Computed values

Sn2Au2Sb [Cmc21], (010) surface, 12.6 Å film / HSE06 / work function: 4.40 eV
AgPdZr [P63/mmc], neutral antisite Pd on the Zr sublattice (PdZr), 36-atom cell / mBEEF / density of states within about 0.4 eV of the Fermi level: 0.660 states/eV per atom
Ga2Pd4ScMg [P4/mmm], Co incorporated on the Pd sublattice (CoPd), 1 in 16 / r²SCAN / lattice constant a: 4.455 Å / lattice constant c: 6.173 Å / mean distance from the doped site to its 14 nearest neighbours: 2.866 Å / change in volume per atom: -0.727 %
Al4InP2Sb3 [Cm] / MS2 (remark: doubtful: it includes the strain energy of another functional's geometry) / energy of formation: -0.33 eV/atom
AlRu3Ta4 [P4/mmm], (110) surface, 10.6 Å film / PBEsol / calculated band gap: 0.00 eV
CoAs2O6 [P-31m] / HSE06 (remark: not the ground state) / largest spin moment on one atom: 2.757 μB; vs experiment: ordered moment = 2.66 μB (for Co, low-temperature neutron powder diffraction)
Al2In2P3As [Fmm2], neutral native In interstitial (In_i), 32-atom cell, from the pure elements / r²SCAN / defect formation energy: 4.66 eV
orthorhombic perovskite calcium titanate, Sr incorporated on the Ca sublattice (SrCa), 1 in 8 / r²SCAN / substitution energy: 0.23 eV
WMo2Ge6 [Immm], (010) surface, 4.1 Å film / r2SCAN+SOC (remark: doubtful: it includes the strain energy of another functional's geometry) / surface energy: 1.52 J/m2
Fe2Zn25Se27 [R3m], far pair / PBEsol (remark: doubtful: the cells may differ in a second way, such as a distortion that only some of them made, so their differences needn't come from the stated change) / interaction energy of the pair (negative for attraction): -0.032 eV
AgNa2Cl3 [I4/mmm], (001) surface, 8.3 Å film / HSE06 / surface energy: 0.14 J/m2
Mg2Zr4CN [P-3m1], neutral Mg interstitial, 32-atom cell / LDA / density of states within about 0.4 eV of the Fermi level: 0.625 states/eV per atom
MgLa2Ge2 [P4/mbm], neutral La interstitial, 30-atom cell, from the pure elements / vdW-DF (remark: doubtful: it includes the strain energy of another functional's geometry) / defect formation energy: 3.07 eV
GaCuMg2Se4 [I-42m], I incorporated on the Se sublattice (ISe), 1 in 20 / PBEsol+D3(BJ) (remark: doubtful: it includes the strain energy of another functional's geometry) / substitution energy: 1.11 eV
ZrPd6Ga [P4/mmm], neutral Pd vacancy (next to 8 Pd and 4 Zr), 32-atom cell / TASK / density of states within about 0.4 eV of the Fermi level: 0.320 states/eV per atom
dinickel boride (Ni2B) [Pnma] / PBEsol / density of states within about 0.4 eV of the Fermi level: 0.595 states/eV per atom
FeSbTe [P21/c], (001) surface, 11.7 Å film / PBEsol (remark: doubtful: the cells may be in different spin or electronic states, so their differences needn't come from the stated change) / surface energy: 0.96 J/m2
Cu4La3P4O2 [I4/mmm], (101) surface, 11.8 Å film / HSE06 / calculated band gap: 0.00 eV
BiBa9As2O3 [P-3m1] / r²SCAN / density: 5.952 g/cm³ / mean distance to the nearest neighbour: 2.885 Å / lattice constant a: 7.567 Å / lattice constant c: 9.241 Å / mean distance from Bi to its 12 nearest neighbours: 3.807 Å / mean distance from As to its 12 nearest neighbours: 3.767 Å
Zn3BPO7 [Cm], S incorporated on the O sublattice (SO) (site 1 of 9), 1 in 28 / HSE06 / calculated widest gap near the Fermi level: 4.670 eV / calculated gap between filled and empty levels: 4.670 eV
VTiGe [Pnma], (001) surface, 4.0 Å film / r²SCAN / mean distance to the nearest neighbour: 2.534 Å / distance between the film's outermost nuclei: 2.662 Å / shortest distance between two atoms: 2.451 Å
Cu4Ag3 [R-3m] / EAM (force field) / elastic constant C44: 34.16 GPa / Poisson's ratio (Hill average): 0.352 / longitudinal speed of sound in a polycrystal: 4.566 km/s / transverse speed of sound in a polycrystal: 2.181 km/s / elastic Debye temperature: 301.2 K
CaBiO2I [I4mm], (100) surface, 4.0 Å film / HISS+SOC / ionization energy: 6.31 eV
SnPb3O6 [R-3], In incorporated on the Pb sublattice (InPb) (site 1 of 2), 16.7% In / SCAN+rVV10 / net spin moment of the cell: 1 μB / largest spin moment on one atom: 0.112 μB